We ran DFT-r2SCAN on Co2FeSb [Fm-3m] and found that its ρ is 9.13 g/cc, its energy relative to competing phases is 217 meV per atom, its atomization energy per atom is 4.11 eV/atom and its density of states at the Fermi energy is 1.08 per eV per atom.
When Ra2BiO3I [R-3] is calculated with DFT-HSE06, the calculated smallest valence-to-conduction band separation at the same k-point is 4.79 eV.
When Sr2CrRuO6 [I4/m] (double counting: following, kelvin: 600) is calculated with PBEsol+DMFT at 600 K, paramagnetic, the E_g (DMFT, paramagnetic) is 1.3 eV, the largest long-lived local moment along one axis in paramagnetic DMFT is 2.8 μ_B and the highest DMFT-calculated instantaneous local moment along the quantization axis is 3.01 μ_B.
When C20Sb3O2F5 [P1] is calculated with DFT-r2SCAN, the total magnetic moment per atom is 0.00 μB per atom.
We ran DFT-HSE06 on NaH2PO4 [Fdd2] and found that its mean atomic volume is 10.3 A^3/atom. When NaH2PO4 (P21/c) is measured, the volume is 10.36 Å³/atom (30 K, diffraction).
We ran DFT-HSE06 on ZnThN2 [Pna21] and found that its calculated band gap E_g is 1.63 eV.
When CsBiSe2 [C2/c] is calculated with r2SCAN+rVV10 (remark: the crystal is unstable), the energy to release solid Se is 0.69 eV per Se atom.
When Li2VO2(PO4) [Pna21] is calculated with r2SCAN+U (remark: the crystal is unstable), the cathodic limit vs. Li is 4.04 V.
We ran DFT-r2SCAN on La3Sn3Ge2 [Cmcm] and found that its calculated band gap E_g is 0.00 eV.
When SrNi3Ir2Sb3 [Cmcm] is calculated with DFT-r2SCAN, the ρ is 9.87 g/cc, the atomization energy per atom is 4.49 eV/atom and the density of states at the Fermi energy is 0.48 per eV per atom.
We ran r2SCAN+rVV10 on CrBrCl2 [C2/m] and found that its ΔE_f is -1.42 eV/atom.
When beta-LiGaO2 is calculated with DFT-r2SCAN, the shear modulus is 51 GPa and the tensile modulus is 129 GPa.
We ran G0W0@r2SCAN on KHSO4 [P212121] and found that its offset of the lowest direct bandgap above the fundamental bandgap in one-shot GW before excitonic corrections is 0.05 eV.
We ran r2SCAN+rVV10 on V2TcO6Cl2 [P-3m1] and found that its energy gain of the FM state over the most stable alternative spin configuration is -85 meV per magnetic atom.
We ran r2SCAN+rVV10 on BaBiO3 [I4/m] and found that its ρ is 8.00 g/cc and its atomization energy per atom is 4.73 eV/atom. In the lab, BaBiO3 (orthorhombic) shows a density of 7.88 g/cm³.
We ran DFT-r2SCAN on Bi2O3 [Fd-3m] and found that its total magnetic moment per atom is 0.00 μB per atom.